Computed values

When Sr2MgSb2 (space group Cmc21) (-2.4% uniaxial strain along [001]) is calculated with DD-r²SCANH, the calculated bandgap energy is 1.60 eV. When Ca₃Se₂Te (space group P3̄m1, No. 164) (under 3 GPa pressure) is calculated with DFT-HSE06, the calculated bandgap energy is 2.18 eV. When Al₂CuAuO₄ (space group P6̄m2, No. 187) (under 4 GPa pressure) is calculated with DFT-r2SCAN, the calculated bandgap energy is 1.41 eV. We ran DFT-HSE06 on Cu₂WTiGe₄ (space group P4mm, No. 99) and found that its calculated bandgap energy is 0.00 eV. We ran DFT-HSE06 on B₄N₂AsP (space group Pm, No. 6) (under 4.5 GPa pressure) (remark: doubtful) and found that its calculated bandgap energy is 0.48 eV. When TlIn₂RbSe₄ (space group P6̄m2, No. 187) is calculated with DFT-HSE06, the calculated bandgap energy is 1.39 eV. When CuMgKS₂ (space group P2/c, No. 13) is calculated with DFT (LDA), the calculated bandgap energy is 2.46 eV. We ran B1WC on ordered Cd₀.₅Hg₀.₅Te (space group P3m1, No. 156) and found that its calculated bandgap energy is 0.67 eV. When HfNbVN3 (space group Cm) is calculated with DFT-HSE06, the calculated bandgap energy is 0.00 eV. We ran GFN1-xTB (tight binding) on ordered Ge₀.₁₂₅Si₀.₈₇₅ (space group Pmm2, No. 25) and found that its calculated bandgap energy is 0.32 eV. When MnBa₂O₃ (space group Immm, No. 71) is calculated with HSEsol, the calculated bandgap energy is 0.00 eV. As measured, V3Ge (Pm-3n) has a band gap of 0 eV (a metal, no gap). When V₃Ge (space group P4/mmm, No. 123) is calculated with WC, the calculated bandgap energy is 0.00 eV.